## cuprite copper(I) oxide(111) slab, 4.9 Å film
HSE03 results
valence band maximum below the vacuum level: 5.9 eV
measured: ionisation energy = 5.78 eV ((111) face, 90 K, 6 eV laser photoemission)

## trigonal TaNbC2 [P3], neutral missing Ta atom (v(Ta)) (site 1 of 3), 36-atom cell, from the pure elements
PET-OMAD-S (machine-learned potential) results
E_f: 8.4 eV

## Hf2TiC2O [I4/mmm]
PBEsol results
cell parameter a: 3.202 Å
unit cell dimension c: 13.30 Å
calculated density: 10.83 g/cm^3
⟨d_NN⟩: 2.169 Å
shortest interatomic distance: 2.131 Å

## tetragonal Li2CuVS4 [P-42m]
PBEsol results
remark: doubtful
harmonic average of the effective mass of holes over crystal directions: 1.619 m0

## tetragonal CaCuF4 [I4/mcm], neutral missing Cu atom (v(Cu)), 24-atom cell
revPBE+D3 results
remark: doubtful: the moment doesn't fit the electron count, so bands are partly filled on this k-mesh
total spin moment per cell: 2.133 Bohr magnetons
largest atomic spin magnetic moment: 0.907 Bohr magnetons

## trigonal MnFeTe2 [P-3m1]
MACE-MPA-0 (machine-learned potential) results
c44: 38.38 GPa

## TlAlSe2 [I4/mcm]
PBEsol results
highest Gamma-point phonon wavenumber of the calculated cell: 396.1 1/cm

## orthorhombic LiMgVO4 [Cmcm], substitutional Pt on the Li site (Pt(Li)), 1 in 4
PBE results
total spin moment per cell: 1 Bohr magnetons
largest atomic spin magnetic moment: 0.303 Bohr magnetons

## L12 Ni3Fe [Pm-3m], (111) surface, 8.2 Å film
WC results
density of electronic states g(E) within roughly 0.2 eV on either side of the Fermi level: 0.862 states/eV per atom
spin polarisation in the vicinity of the Fermi level: -67.51 %
largest atomic spin magnetic moment: 2.952 Bohr magnetons

## NbV3O8 [C2/m]
HSEsol results
largest atomic spin magnetic moment: 1.175 Bohr magnetons

## GeAsSe, ultrathin sheet
PBEsol results
EA: 3.8 eV

## Ga2AsSb [P3m1], (11-20) surface, 8.4 Å film
HSE06+D4 results
valence band maximum below the vacuum level: 5.3 eV

## orthorhombic Ca2InN [Cmcm]
PBE results
density of electronic states g(E) within roughly 0.4 eV on either side of the Fermi level: 0.281 states/eV per atom

## orthorhombic BaSr4O5 [Immm]
MACE-MPA-0+D3(BJ) (machine-learned potential) results
polycrystalline shear modulus in the Voigt-Reuss-Hill approximation: 54.12 GPa
aggregate Young's modulus Y (VRH): 134.4 GPa
Hill-averaged Poisson ratio: 0.242
v_L (polycrystal): 5.500 km s⁻¹
v_t (polycrystal): 3.209 km s⁻¹
Debye temperature (elastic): 404.8 K

## α-quartz SiO2 [P3121], (0001) surface, 11.0 Å film
PBE results
E_surf: 2.2 J/m2
measured: SiO2 (quartz, P3121): mean surface energy = 0.78 J/m² (powder)

## W (tungsten), (111) surface plane, 5.5 Å film
optB86b-vdW results
calculated electronic band gap: 0.0 eV
measured: bulk W (Im-3m): band gap = 0 eV (a metal, no gap)

## trigonal HfSiC2 [P3m1], substitutional Sb on the Si site (Sb(Si)) (site 2 of 2), 1 in 8
PBE results
total spin moment per cell: 1.007 Bohr magnetons
largest atomic spin magnetic moment: 0.081 Bohr magnetons

## novgorodovaite (CaCH2O3Cl), neutral missing Ca atom (v(Ca)), 32-atom cell
r2SCAN results
average outward breathing displacement of the defect's nearest neighbours: 0.066 Å
max. displacement of host atoms: 0.911 Å

## monoclinic MgZn3O4 [Cm], neutral missing O atom (v(O)) (site 4 of 8), 32-atom cell, from the pure elements
PBE results
E_f: 4.2 eV

## monoclinic In5GaAs5P [Pm]
MACE-MPA-0+D3(BJ) (machine-learned potential) results
incompressibility: 61 GPa

## hcp zinc, substitutional Cd (Cd(Zn)), 6.25% Cd
PBE results
cell parameter a: 2.671 Å
unit cell dimension c: 5.077 Å
⟨d⟩ from the doped site to its 12 NNs: 2.878 Å
ΔV/V (per-atom volumes): 4.675 %

## Cs2Te3 [Cc]
HSE06@PBE results
calculated largest E_g near the Fermi energy: 1.054 eV
calculated energy separation between the highest filled and lowest empty states: 1.054 eV

## hexagonal CaGa2(10-10) slab [P6_3/mmc], 15.7 Å film
PBE results
electron work function: 4.4 eV

## Si3CGe2 [Cm], B substituting for C (site 1 of 2), 1 in 6
PBEsol results
density of electronic states g(E) within roughly 0.4 eV on either side of the Fermi level: 0.130 states/eV per atom